Task: estimate the HSE06@PBE result for the Ga$_{2}$S$_{2}$Se (010) surface (Cc, #9) (6.6 Å slab).
Answer: calculated direct gap E$_{g}$,dir 2.946 eV

Q: What does GGA-PBEsol give for the PdAuSn$_{8}$ (010) surface (C222, #21) (11.5 Å slab)?
A: The E$_{vac}$ − E$_{F}$ is 4.1 eV.

Experimentally, Mg0.5Zn0.5O (alloy, P63mc) has a band gap of 4.5 eV (film).
Task: estimate the GGA-PBEsol result for a neutral Mg-on-Zn antisite defect in ordered Mg$_{0.5}$Zn$_{0.5}$O (R$\bar{3}$m, #166) (28-atom supercell under -1.5% (0001) biaxial strain ({111} of the parent cubic lattice)).
Answer: calculated largest E$_{g}$ near the Fermi energy 2.834 eV and calculated HOMO-LUMO energy gap ΔE$_{HL}$ 2.834 eV

Q: What does PET-OMat-S (machine-learned potential) give for NbMoN2 (P-6m2)?
A: The mean atomic volume is 11 Å³/atom.

Task: estimate the HSE result for the α-ytterbium dihydride (100) surface (11.3 Å slab) (remark: 4f levels left out).
Answer: calculated direct gap E$_{g}$,dir 4.459 eV

Task: estimate the GGA-PBE result for Nb$_{4}$N$_{5}$ (I4/m, #87).
Answer: D(E) averaged from about 0.4 eV below to about 0.4 eV above E$_{F}$ 0.242 states/eV per atom

Q: What does PET-OMat-S+D3(BJ) (machine-learned potential) give for ordered Cd$_{0.8}$Hg$_{0.2}$Te$_{0.4}$Se$_{0.6}$ (Cm, #8)?
A: The formation enthalpy is -0.4 eV per atom.

Q: What does GGA-PBEsol give for Sn substituting for Al in B2 cobalt aluminide (1 of 16 replaced) (remark: doubtful)?
A: The D(E) averaged from about 0.4 eV below to about 0.4 eV above E$_{F}$ is 0.498 states/eV per atom.

Task: estimate the rev-vdW-DF2 result for Br substituting for Te (next to 3 Ti) in TiMoSe$_{2}$Te$_{2}$ (P3m1, #156) (1 of 8 replaced).
Answer: D(E) averaged from about 0.4 eV below to about 0.4 eV above E$_{F}$ 0.462 states/eV per atom

Task: estimate the rigid-ion Morse (force field) result for ordered MgZnSi$_{0.5}$Ge$_{0.5}$O$_{4}$ (Imm2, #44).
Answer: G$_{Hill}$ 91.68 GPa, VRH Young's modulus 235.2 GPa, highest zone-center phonon frequency of the computed cell 902.0 1/cm and E$_{mix}$ (ref. MgZnSiO$_{4}$ and MgZnGeO$_{4}$, both Imma) 4.853 meV/atom

Task: estimate the DFT-LDA result for InAl3As2Sb2 (Pmm2).
Answer: formation enthalpy -0.2 eV per atom

Q: What does GGA-PBE give for RbLaCl$_{4}$ (R$\bar{3}$m, #166)?
A: The C$_{33}$ is 26.77 GPa and the C$_{44}$ is 11.48 GPa.

Task: estimate the PET-MAD-S 1.6 (machine-learned potential) result for the Nb$_{3}$VC$_{2}$N$_{2}$ (11$\bar{2}$0) surface (P$\bar{6}$m2, #187) (5.4 Å slab).
Answer: E$_{surf}$ 1.9 J/m^2

Q: What does DFT-LDA give for Au at a substitutional site in ruthenium metal (Au doping level: 6.25%)?
A: The D(E) averaged from about 0.4 eV below to about 0.4 eV above E$_{F}$ is 0.891 states/eV per atom.

Task: estimate the GGA-PBE result for Ti substituting for Y in LiYS$_{2}$ (R$\bar{3}$m, #166) (Ti doping level: 14.3%).
Answer: total spin magnetic moment of the cell 1.001 Bohr magnetons and highest spin moment of any atom 0.729 Bohr magnetons

Task: estimate the GGA-PBE result for ScInGa2O6 (P-3m1).
Answer: CBM effective mass 0.30 m_e